compound, space group, system, functional, remark, maximum zone-center phonon frequency (no LO-TO splitting) [1/cm], experimental value
2H-copper indium oxide, -, -, PET-OMAD-S (machine-learned potential), without LO-TO splitting, 705, "CuInO2 (3-layer polytype, R-3m): highest zone-centre phonon = 678 cm⁻¹ (powder, Raman)"
θ-tantalum nitride, -, "[1-100] axis strained by +2.25%, remaining dimensions unchanged", PET-OMat-S (machine-learned potential), without LO-TO splitting, 509, -
WSiC2, "P-4m2, #115", -, PET-OMAD-S (machine-learned potential), without LO-TO splitting, 798, -
PbSnTe2, "R-3m, #166", -, PET-OMAD-S (machine-learned potential), without LO-TO splitting, 109, "Pb0.5Sn0.5Te (alloy, cubic rocksalt, Fm-3m): highest zone-centre phonon = 41.13 cm⁻¹ (300 K, inelastic neutron scattering)"
VWCP, "R3m, #160", -, DFT (PBEsol), without LO-TO splitting, 704, -
B2 ruthenium aluminide, "Pm-3m, #221", -, DFT (PBEsol), without LO-TO splitting, 322, -
HfZrTi2N2, "Amm2, #38", -, PET-OMAD-S (machine-learned potential), without LO-TO splitting, 594, -
PbZn2S2Se, "I-4m2, #119", -, DFT (PBEsol), without LO-TO splitting, 288, -
TiMo, "Pm-3m, #221", -, EAM (force field), without LO-TO splitting, 247, -
ordered Sc0.5Ga0.5N, "P3m1, #156", -, PET-OMAD-S (machine-learned potential), without LO-TO splitting, 623, -
Zr2MoC, "P63/mmc, #194", -, PET-OMat-S (machine-learned potential), without LO-TO splitting, 583, -
ordered Hf0.25Ti0.75C, "P4/mmm, #123", -, PET-MAD-S 1.6 (machine-learned potential), without LO-TO splitting, 674, -
anti-CdCl2-type caesium oxide, "R-3m, #166", -, DFT (PBEsol), without LO-TO splitting, 287, -
beta1-Cu3Al, "Fm-3m, #225", "biaxial ε∥ = +0.8%, (001) plane", PET-OMat-S (machine-learned potential), without LO-TO splitting, 284, -
half-Heusler lithium magnesium nitride, -, -, DFT (PBEsol), without LO-TO splitting, 494, -
WC-type niobium nitride, "P-6m2, #187", "biaxial ε∥ = -1%, (11-20) plane", PET-OMAD-S (machine-learned potential), without LO-TO splitting, 560, -
zinc-blende ZnS, -, "biaxial ε∥ = -3%, (001) plane", DFT (PBEsol), without LO-TO splitting, 300, unstrained ZnS (F-43m): highest zone-centre phonon = 276.9 cm⁻¹ (inelastic neutron scattering at room temperature)
TiAgAl2, "P4/mmm, #123", -, EAM (force field), doubtful: it relaxed to a cell whose proportions differ from the given one's by over 8%; without LO-TO splitting, 273, -
wurtzite AlN, P63mc, -0.75% biaxial strain in the (0001) plane, DFT (PBEsol), without LO-TO splitting, 722, "AlN (F-43m): highest zone-centre phonon = 646 cm⁻¹ (film, infrared spectroscopic ellipsometry)"
ScInN2, P3m1, -, MACE-MPA-0 (machine-learned potential), without LO-TO splitting, 509, -
Li8PtO6, "R-3, #148", -, DFT (PBEsol), without LO-TO splitting, 659, -
cubic lithium sulfide, -, -, revPBE, without LO-TO splitting, 388, "highest zone-centre phonon = 373 cm⁻¹ (powder, Raman spectroscopy)"
TaAg3, "Pm-3m, #221", -, DFT (r2SCAN), without LO-TO splitting, 134, -
kotulskite (palladium monotelluride), -, -, PET-OMAD-S (machine-learned potential), without LO-TO splitting, 189, -
BeZrSi, "P63/mmc, #194", -, DFT (PBEsol), without LO-TO splitting, 674, -
W7Ta, "Pm-3, #200", -, EAM (force field), without LO-TO splitting, 282, -
Hf2WCN2, "P3m1, #156", -, DFT (PBEsol), without LO-TO splitting, 710, -
MoTaNbC3, "I4mm, #107", -, MACE-MPA-0 (machine-learned potential), without LO-TO splitting, 600, -
HfNbC2, "P4/mmm, #123", -, DFT (PBEsol), without LO-TO splitting, 627, -
rock-salt calcium selenide, "Fm-3m, #225", -, DFT (PBEsol), without LO-TO splitting, 182, "highest zone-centre phonon = 168 cm⁻¹ (single crystal, infrared reflection)"
hafnon (hafnium silicate), -, -, DFT (PBEsol), without LO-TO splitting, 1017, "highest zone-centre phonon = 1022 cm⁻¹ (powder, Raman spectroscopy)"
HgZn2Se2Te, "P3m1, #156", -, PET-OMAD-S (machine-learned potential), without LO-TO splitting, 222, -